| Crystal | Space group | System | observed | Functional | Remark | Atomic volume [A^3/atom] |
|---|---|---|---|---|---|---|
| YInN2 | P4/mmm, #123 | +1% uniaxial strain along [110] | - | PET-MAD-S 1.6 (machine-learned potential) | - | 13.8 |
| ordered Zr0.5Ti0.5Si2 | F222, #22 | -1.6% biaxial strain in the (010) plane | - | optB86b-vdW | - | 15.0 |
| Sc3AlO6 | Cm, #8 | +1.6% uniaxial strain along [010] | - | PBE | - | 11.7 |
| LaFeSi | P4/nmm, #129 | +1% uniaxial strain along [110] | - | PBE | - | 20.4 |
| In5Bi3 | I4/mcm | -1.5% uniaxial strain along [110] | - | SevenNet-0 (machine-learned potential) | - | 29.9 |
| Ge2SbAlSe5 | P3m1, #156 | - | - | LDA | - | 21.9 |
| Mg2AsBr | R3m, #160 | at 6 GPa | - | vdW-DF-cx | - | 24.6 |
| GeSn2N4 | P21/m, #11 | -2% uniaxial strain along [001] | - | MACE-MPA-0 (machine-learned potential) | - | 15.4 |
| N2OI | R-3m, #166 | - | - | LDA | - | 15.0 |
| Na4Mg2SeS3 | Fmm2 | +1.5% uniaxial strain along [010] | - | LDA | - | 24.7 |
| Ag2MnSe2O8 | C2/c, #15 | - | - | PBE+U | - | 14.9 |
| TiSiO4 | Cmmm, #65 | -1% biaxial strain in the (001) plane | - | PET-OMat-S (machine-learned potential) | - | 9.2 |
| GaAl2N3 | P3m1 | - | - | PBE | - | 11.0 |
| RuCo | R-3m, #166 | - | - | PBEsol | not the ground state | 11.9 |
| Si | - | - | volume 20.02 Å³/atom (diffraction) | SCAN | - | 20.1 |
| ordered Zn0.5Cd0.5Te | P-4m2, #115 | - | - | PBEsol+D3(BJ)+U | - | 29.7 |
| Hf2TiO6 | I4/mmm, #139 | at 16 GPa | - | MACE-MPA-0 (machine-learned potential) | - | 9.8 |
| PbZnTe2 | R3m, #160 | - | - | PBEsol | - | 35.5 |
| delafossite CuRhO2 | R-3m, #166 | -0.8% uniaxial strain along [1-100] | unstrained CuRhO2 (R-3m): volume 11.71 Å³/atom (diffraction) | r2SCAN | - | 11.7 |
| GaBNP | P3m1, #156 | - | - | PBEsol | - | 11.7 |
| Fe3Sn | Fm-3m, #225 | - | Fe3Sn (P63/mmc): volume 13.98 Å³/atom (diffraction) | PBE | - | 13.6 |
| MoAs | I41md | - | - | PBEsol | - | 15.9 |
| ordered ZnS0.75Se0.25 | Imm2, #44 | - | - | rev-vdW-DF2 | - | 19.4 |
| Ge2Ga2Te5 | P-3m1, #164 | +1.2% biaxial strain in the (0001) plane | - | LDA | - | 26.1 |